First-principles data

GGA-PBEsol predicts that the (110) face of chalcopyrite magnesium germanium phosphide (8.2 Å thick film) has an electron affinity of 4.4 eV. LDA predicts that the (110) surface of RbNaF2 (P4/mmm) (10.6 Å film) has an electron affinity of 1.2 eV. HSE predicts that the (112̄0) face of AlBAs₂ (R3m) (5.5 Å thick film) has an electron affinity of 3.6 eV. LDA predicts that a sheet of α-SnSe (Pnma) (4 layers) has an electron affinity of 3.9 eV. As measured, SnSe (orthorhombic (GeS-type, Pnma)) has an electron affinity of 4.03 eV ((100) face, photoemission plus optical absorption).